Within DFT (PBE), PdSb2 (C2/c) is found to have a computed band gap of 0.0 eV. Experiment gives PdSb2 (Pa-3) a band gap of 0 eV (a metal, no gap).
Within HSEsol, the hexagonal sodium bismuthide (0001) surface (P6₃/mmc) (4.8-Å-thick slab) is found to have a computed band gap of 0.6 eV. In the lab, Na3Bi (bilayer (two triple layers), (001) oriented, P63/mmc) shows a band gap of 0.41 eV (few layers, film, 2 layers, 5 K, scanning tunnelling spectroscopy).
MgHgSi₂S₆ (R3) was studied in HSE06@PBE, where its computed band gap equals 2.3 eV.
B₄N₂AsP (P1) was studied in revPBE+D3(BJ), where its computed band gap equals 0.0 eV.
Within HSE06@PBE, a two-dimensional structure of orthorhombic tin selenide (Pnma) (1-layer-thick film) (remark: doubtful: the step to a band edge, which was taken from another method's bands, may not hold here) is found to have a computed band gap of 1.3 eV. Experiment gives SnSe (alpha phase monolayer, staggered black-phosphorus type, Pnma) a band gap of 2.12 eV (monolayer, film, 4.2 K, scanning tunneling spectroscopy).
A (100) film of PdSn (about 9 Å thick, with Si for the outermost Sn) was studied in DFT (PBE), where its computed band gap equals 0.0 eV.
TaNb₃N₄O₄ (Cm) was studied in HSE06@PBE, where its computed band gap equals 3.0 eV.
The (10-10) surface of wurtzite AlN (P63mc) (16.2 Å film) was studied in HSE06@PBE, where its computed band gap equals 4.0 eV. When bulk AlN (P63mc) is measured, the band gap is 6.02 eV.